At the HSEsol+SOC level, tetragonal Nb4TaC5 (I4/m) shows a mean atomic volume of 10.9 Å3/atom.

According to r²SCAN+rVV10, trigonal Ta2IrO6 (P-3m1) has a N(E) within ~0.2 eV of EF of 0.489 states/eV per atom.

At the vdW-DF3-opt2 level, HfScIr2 (P42/mmc) (+3.6% uniaxial strain along [100], other dimensions held) (remark: doubtful: the cells may differ in a second way, such as a distortion that only some of them made, so their differences needn't come from the stated change) shows a N(E) within ~0.4 eV of EF of 0.699 states/eV per atom.

According to hybrid DFT (HSE06), Ag2CdSiSe3Te (Cm) (at 0.5 GPa) has an a-axis lattice constant of 8.477 Å, a length of lattice vector b of 8.314 Å, a c lattice constant of 7.396 Å, a ρ of 5.546 g/cm³, a mean NN distance of 2.453 Å and a minimum first-shell distance around Te of 2.512 Å.

At the DFT (PBEsol) level, rhombohedral ZrW3CrN5 (R3m) (remark: doubtful: the cell's symmetry or starting geometry may have kept it from a lower structure) shows a magnetic moment of 0.25 μB/atom.

Measurements on unstrained TaN (P-62m) find a volume of 11.34 Å³/atom (diffraction). According to MACE-MPA-0 (machine-learned potential), hexagonal tantalum(III) nitride (P-62m) (uniaxial strain ε = +2% along [1-100]) has a mean atomic volume of 11.2 Å3/atom.

At the HSE03 level, Nb6Ni7 μ phase shows a N(E) within ~0.4 eV of EF of 0.869 states/eV per atom.

According to DFT (LDA), orthorhombic potassium metaaluminate (biaxially strained by -1.6% in the (001) plane) has an energy difference ΔE with respect to the unstrained lattice of 2.283 meV per atom and a mean in-plane stress (negative in compression) of -1.758 GPa.